First-principles data

Mg4AgAu3 (Im-3m, cubic); DFT (r2SCAN); mean density of states in a window of roughly ±0.4 eV centred on EF 0.274 states/eV per atom; mixing enthalpy with respect to Pm-3m MgAu and Pm-3m MgAg -5.772 meV atom⁻¹
TiAlGa2O6 (R3, rhombohedral); MACE-MPA-0 (machine-learned potential); bulk modulus B 185 GPa
MgCdZnO3 (P3m1, trigonal), point defect Fe_Zn, 1 in 4; DFT (PBE) (remark: doubtful: the moment doesn't fit the electron count, so bands are partly filled on this k-mesh); calculated energy separation between the highest filled and lowest empty states 0.000 eV
Sn2GeSiO8 (C2/m, monoclinic), neutral point defect Si_Sn, 36-atom cell, from the pure elements; DFT (PBE); defect formation enthalpy ΔHf -2.42 eV
AuCu3OS (R3m), (11-20) surface, 6.6 Å film; optB88-vdW (remark: doubtful: it includes the strain energy of another functional's geometry); surface energy γ 0.61 J/m²
(100) ordered Sr0.5Ca0.5H2 surface (Pmn21, orthorhombic), 7.5 Å film; PBE0@PBE; calculated E_gap 4.84 eV
(11-20) Ga2InAsSb2 surface (P3m1, trigonal), 8.6 Å film; DFT (PBEsol); surface energy γ 0.43 J/m²
CSi7 (Amm2, orthorhombic), neutral point defect Si_C, 32-atom cell, Si-rich; PET-OMat-S (machine-learned potential); defect formation enthalpy ΔHf -0.02 eV
Pb3S2Se (Immm, orthorhombic); PET-OMAD-S (machine-learned potential) (remark: without LO-TO splitting); highest-frequency Γ mode without LO–TO splitting 192 cm⁻¹
GeSi4C (P3m1, trigonal), neutral point defect C_i, 24-atom cell, from the pure elements; DFT (PBE) (remark: doubtful: it includes the strain energy of another functional's geometry); defect formation enthalpy ΔHf 2.70 eV
(0001) beta-silicon nitride surface (P63/m, hexagonal), 4.4 Å film; RPBE; ionization potential 5.69 eV
W3NbS7Se (P3m1, trigonal), point defect Sb_S (site 5 of 7), 14.3% Sb; rev-vdW-DF2; mean density of states in a window of roughly ±0.4 eV centred on EF 0.357 states/eV per atom
CoNiCu2Al6 (P3m1), (11-20) surface, 6.1 Å film; PET-OMat-S (machine-learned potential); surface energy γ 1.47 J/m²
Ta5Si3 (pentatantalum trisilicide) (Fmmm, orthorhombic), point defect Sb_Si (9-fold site), 1 in 12; DFT (PBEsol); cell length a 9.247 Å; unit-cell edge length b 9.281 Å; cell length c 11.88 Å; average bond length at the dopant site (9 nearest neighbors) 2.698 Å; volumetric strain based on volume per atom 1.934 %
(100) Zn3O2S surface (Imm2, orthorhombic), 6.9 Å film; PBE+D3+U; conduction band minimum below the vacuum level 4.19 eV
BiSbSe3 (C2/m, monoclinic), two-dimensional structure, 1 layer; PBE+D3(BJ); hole eff. mass (directional harmonic avg.) 0.669 m_e
(10-10) hexagonal gallium nitride surface, 5.5 Å film; DFT (PBE) (remark: doubtful: it includes the strain energy of another functional's geometry); surface energy γ 1.87 J/m²
(100) FeCoNi surface (Imm2, orthorhombic), 4.9 Å film; RPBE (remark: doubtful: it includes the strain energy of another functional's geometry); surface energy γ 2.37 J/m²
hexagonal-diamond Ge (P63/mmc), (11-20) surface, 4.0 Å film, hydrogen-capped; PBE+rVV10L; ionization potential 5.40 eV
(100) ordered RuP0.5Sb0.5 surface (Pmn21, orthorhombic), 7.9 Å film; MACE-MPA-0 (machine-learned potential); surface energy γ 1.19 J/m²
ZrMoN2 (P-6, hexagonal); MS2 (remark: doubtful); mean density of states in a window of roughly ±0.4 eV centred on EF 0.243 states/eV per atom
2H-silicon carbide, neutral point defect V_C, 36-atom cell, Si-rich; DFT (PBE); defect formation enthalpy ΔHf 4.25 eV
CsMn2P2 (I4/mmm, tetragonal); DFT (PBEsol) (remark: doubtful: the run may have ended in a false, metastable or unconverged electronic or spin state); mean density of states in a window of roughly ±0.4 eV centred on EF 0.711 states/eV per atom; spin polarization near EF -63.15 %; largest on-site spin moment 1.674 μ_B; vs experiment: ordered moment = 2.94 μB (for Mn, at 3.5 K, by neutron diffraction, on a powder)
In2GaAl2P5 (Cm, monoclinic), neutral point defect P_In (site 2 of 2), 30-atom cell, from the pure elements; MACE-MPA-0 (machine-learned potential); defect formation enthalpy ΔHf 1.73 eV